Compound  Symmetry  measured  Functional  Remark  Average volume per atom [Å^3/atom]
Ca-La-Au compound CaLa<sub>2</sub>Au<sub>6</sub>  P6/mmm, No. 191  -  DFT-PBEsol  -  22.8
Y-Ni-Al compound YNiAl<sub>2</sub>  Cmmm, No. 65  -  MACE-MPA-0 (machine-learned potential)  -  18.7
ordered IrSbTe<sub>0.5</sub>S<sub>0.5</sub>  P2<sub>1</sub>, No. 4  -  DFT-r2SCAN  -  20.7
Ba-Zn-In compound Ba<sub>2</sub>ZnIn  Fm-3m, No. 225  -  DFT-r2SCAN  -  36.7
GeSb<sub>2</sub>Te<sub>4</sub>  R3m, No. 160  -  rev-vdW-DF2  -  31.2
TiNbSi (titanium niobium silicide)  P-62m, No. 189  -  DFT-r2SCAN  -  15.8
B2 BaSe  -  BaSe (Fm-3m): volume = 35.94 Å³/atom (diffraction)  MS-PBEl  -  32.2
ordered Ba<sub>1.5</sub>Sr<sub>0.5</sub>Au<sub>2</sub>Sn  C2, No. 5  -  PET-MAD-S 1.6 (machine-learned potential)  -  29.7
CrAlF<sub>6</sub> (chromium aluminum fluoride)  R-3, No. 148  -  SevenNet-0 (machine-learned potential)  -  12.3
Zr5Ru4Cu  P4/mmm  -  MACE-MPA-0 (machine-learned potential)  -  17.6
GeSi<sub>5</sub>  Pmn2<sub>1</sub>, No. 31  -  DFT-HSE06  -  20.5
Ti3NiS6  R-3  volume = 16.95 Å³/atom (diffraction)  DFT-PBEsol  -  16.0
ordered Cs<sub>0.5</sub>K<sub>0.5</sub>SrBi  P4mm, No. 99  -  DFT-PBEsol  -  46.6
Cr-Rh-Pt compound Cr<sub>2</sub>Rh<sub>3</sub>Pt<sub>4</sub>  C2/m, No. 12  -  DFT-PBEsol  not the ground state  13.8
BaLa<sub>2</sub>O<sub>2</sub> (barium lanthanum oxide)  I4/mmm, No. 139  -  DFT-r2SCAN  -  34.7
Rb<sub>3</sub>TcO<sub>4</sub> (rubidium technetium oxide)  I-42m, No. 121  -  DFT-HSE06  -  21.7
Co2Au10In3Sn  Cm  -  DFT-r2SCAN  doubtful  17.9
BaPt<sub>3</sub>As (barium platinum arsenide)  Cmcm, No. 63  -  DFT-PBEsol  -  19.8
La<sub>5</sub>Bi<sub>4</sub>Sb (lanthanum bismuth antimonide)  Immm, No. 71  -  MACE-MPA-0 (machine-learned potential)  -  36.8
CuWS<sub>4</sub> (copper tungsten sulfide)  C2/c, No. 15  -  r2SCAN+rVV10  -  20.3
Ba-Pt-Ga compound BaPtGa  P2<sub>1</sub>3, No. 198  -  DFT-r2SCAN  -  27.1
Zr-Pt-Ga compound Zr<sub>2</sub>PtGa<sub>2</sub>  P4/mbm, No. 127  -  MACE-MPA-0 (machine-learned potential)  -  18.0
1T-PtTe<sub>2</sub>  -  volume = 24.43 Å³/atom (diffraction)  DFT-r2SCAN  -  26.1
Fr<sub>2</sub>KI<sub>3</sub> (francium potassium iodide)  P-3m1, No. 164  -  SG4  -  54.6
Ti-W-Rh compound Ti<sub>4</sub>WRh<sub>3</sub>  P4/mmm, No. 123  -  PET-MAD-S 1.6 (machine-learned potential)  -  15.1
Mg<sub>3</sub>N<sub>2</sub> (magnesium nitride)  R-3c, No. 167  -  DFT-r2SCAN  -  12.0
ordered Sn<sub>0.25</sub>Ge<sub>0.75</sub>Se<sub>0.75</sub>Te<sub>0.125</sub>S<sub>0.125</sub>  Imm2, No. 44  -  PET-OMat-S (machine-learned potential)  -  24.9
MoCoNi<sub>2</sub>Si<sub>5</sub> (molybdenum cobalt nickel silicide)  Imm2, No. 44  -  DFT-r2SCAN  -  13.3
Y4CNS2  P2/m  -  r2SCAN+D3(BJ)  -  18.1
CsAuF<sub>6</sub> (cesium gold fluoride)  R-3m, No. 166  -  PET-MAD-S 1.6 (machine-learned potential)  -  18.7
KGaH (potassium gallium hydride)  C2/m, No. 12  -  SOGGA  -  21.0
ordered Al<sub>1.5</sub>In<sub>0.5</sub>Cu  Fmm2, No. 42  -  DFT-r2SCAN  -  15.7